DFT results

r²SCAN+rVV10 predicts that Ga2HfZr2 (space group P4/mbm) has a volume of 19.5 Å³ per atom. MACE-MPA-0 (machine-learned potential) gives monoclinic barium bismuth oxide (space group C2/m) a volume of 17.2 Å³ per atom. In the lab, it shows a volume of 16.42 Å³/atom (diffraction). DFT (LDA) predicts that HgS3Zn2 (space group P3m1) has a volume of 20.8 Å³ per atom. SG4 gives BaCu3Pt2 (space group P6/mmm) a volume of 17.3 Å³ per atom. PET-OMat-S (machine-learned potential) gives HfZrS (space group Imm2) a volume of 19.9 Å³ per atom. MACE-MPA-0 (machine-learned potential) gives AuInNiSn (space group C2/m) a volume of 20.3 Å³ per atom. DFT (LDA) gives Ba3Ag2Sn2 (space group C2/m) a volume of 32.7 Å³ per atom. DFT-HSE06 predicts that AgCu21Ir2 (space group P2/m) has a volume of 12.4 Å³ per atom. DFT-r2SCAN gives AgErTe2 (space group P-42_1m) a volume of 29.5 Å³ per atom. DFT-PBEsol gives Al4Ge2LaNi (space group R-3m) a volume of 19.2 Å³ per atom. DFT-r2SCAN gives Zr6CoIn2 (space group P-62m) a volume of 21.5 Å³ per atom. SevenNet-0 (machine-learned potential) predicts that CaRb2S4Zn2 (space group C2/m) has a volume of 25.9 Å³ per atom.